Calculated properties

Calculations on SnTiO3 in P2_1/m with r²SCAN+rVV10 yield a lattice constant a of 6.150 Å, a lattice constant b of 3.658 Å, a lattice constant c of 6.703 Å, a density of 5.076 g/cm³, a mean distance to the nearest neighbour of 1.888 Å and a β of the conventional cell of 111.4 °.
Calculations on ScInAl2N4 in P-4m2 (+1.6% biaxial strain in the (001) plane) with r²SCAN yield a lattice constant a of 3.334 Å, a lattice constant c of 9.165 Å, a density of 4.398 g/cm³, a mean distance to the nearest neighbour of 1.979 Å, a shortest distance from In to its first shell of neighbours of 2.149 Å and a longest distance from In to its first shell of neighbours of 2.149 Å.
Calculations on zinc blende MgSe (under biaxial strain of -1.2% in the (111) plane) with r²SCAN yield a lattice constant a of 5.918 Å, a density of 3.311 g/cm³, a mean distance to the nearest neighbour of 2.560 Å, a shortest distance from Se to its first shell of neighbours of 2.560 Å, a longest distance from Se to its first shell of neighbours of 2.571 Å and a strain normal to the (111) plane of 0.919 %. As measured, unstrained MgSe (rock salt, Fm-3m) has a density of 4.21 g/cm³.
Calculations on Ca3MgO4 in Cmmm with r²SCAN yield a lattice constant a of 6.602 Å, a lattice constant b of 9.329 Å, a lattice constant c of 3.302 Å, a density of 3.406 g/cm³, a mean distance to the nearest neighbour of 2.299 Å and a shortest distance from Ca to its first shell of neighbours of 2.334 Å.
Calculations on B20 PtAl in P2_13 with r²SCAN yield a lattice constant a of 4.878 Å, a density of 12.71 g/cm³, a mean distance to the nearest neighbour of 2.603 Å, a shortest distance from Al to its first shell of neighbours of 2.603 Å and a longest distance from Al to its first shell of neighbours of 2.625 Å. Experiment gives it a = 4.863 Å (FeSi type, powder XRD with LaB6 standard) and a density of 12.8 g/cm³ (X-ray).
Calculations on Be2ZnSe3 in Cc (under biaxial strain of +1.2% in the (001) plane) with r²SCAN yield a lattice constant a of 6.595 Å, a lattice constant b of 11.46 Å, a lattice constant c of 6.481 Å, a density of 4.607 g/cm³, a mean distance to the nearest neighbour of 2.279 Å and a shortest distance from Be to its first shell of neighbours of 2.243 Å.
With GGA-PBEsol, we obtain for SrMnGe in P4/nmm (+1% uniaxial strain along [001]) a lattice constant a of 3.965 Å, a lattice constant c of 9.127 Å, a density of 4.981 g/cm³, a mean distance to the nearest neighbour of 2.663 Å, a shortest distance from Ge to its first shell of neighbours of 2.419 Å and a longest distance from Ge to its first shell of neighbours of 2.419 Å. In the lab, unstrained SrMnGe (P4/nmm) shows a = 4.4, c = 7.52 Å (diffraction).
Calculations on Al3P2As in P3m1 (+0.75% [1-100] uniaxial strain) with r²SCAN yield a lattice constant a of 3.937 Å, a lattice constant c of 9.583 Å, a density of 2.826 g/cm³, a mean distance to the nearest neighbour of 2.383 Å, a shortest distance from Al to its first shell of neighbours of 2.370 Å and a longest distance from Al to its first shell of neighbours of 2.453 Å.